DFT results

[MACE-MPA-0 (machine-learned potential)] monoclinic Pb6HgZnSe8 in P2/m, no. 10: volume = 30.2 Å³ per atom
[r2SCAN meta-GGA] monoclinic Ge4Si5C5 in Cm, no. 8: mean density of states in a window of roughly ±0.4 eV centred on EF = 0.092 states/eV per atom
[MACE-MPA-0 (machine-learned potential)] zinc-blende ZnS in F-43m, no. 216: Hill shear modulus = 31.00 GPa, Young's modulus E in the Hill approximation = 81.17 GPa, elastic tensor component C11 = 93.15 GPa, elastic tensor component C12 = 59.76 GPa, elastic tensor component C44 = 46.87 GPa; vs measured: shear modulus 31.5 GPa (295 K, Voigt-Reuss-Hill average of measured elastic constants), Young's modulus 74.5 GPa (zinc blende), C11 98.1 GPa (zinc blende), C12 65.3 GPa (cubic, 293 K), C44 46.1 GPa (at room temperature, on a single crystal)
[HSEsol] orthorhombic MoW2S9 in Cmmm, no. 65: calculated band gap = 0.00 eV
[DFT (PBEsol)] NiSi in F-43m, at 12 GPa: mean density of states in a window of roughly ±0.2 eV centred on EF = 0.437 states/eV per atom, Fermi-surface average of vF = 9.051 10⁵ m/s
[DFT (PBE)] hexagonal WMoC2 in P63/mmc, no. 194, +1.5% biaxial strain in the (0001) plane: mean density of states in a window of roughly ±0.2 eV centred on EF = 0.315 states/eV per atom
[DFT (PBEsol)] platinum: volume = 15.0 Å³ per atom; vs measured: volume 15.08 Å³/atom (diffraction)
[PET-MAD-S 1.6 (machine-learned potential)] CdZnO2 in P3m1, +3% biaxial strain in the (0001) plane: strain energy Es = 10.07 meV/atom, average in-plane stress (σxx + σyy)/2 (tensile > 0) = 3.809 GPa
[DFT (PBE)] MgHg3S3Se in Pm, +1% biaxial strain in the (001) plane: volume = 27.1 Å³ per atom
[PET-MAD-S 1.6 (machine-learned potential)] rhombohedral Ge3C in R3m, no. 160, at 8 GPa: volume = 15.8 Å³ per atom
[LDA (VWN)] orthorhombic tin(II) oxide in Pmn21, no. 31, -3% biaxial strain in the (010) plane: electron effective mass m* = 0.31 m_0
[AM05] orthorhombic FeCo2Pt in Pmm2, no. 25, +2.4% uniaxial strain along [010]: mean density of states in a window of roughly ±0.2 eV centred on EF = 0.944 states/eV per atom, electron spin polarization in an energy window around EF = -58.04 %, maximum site-projected spin moment = 2.752 Bohr magnetons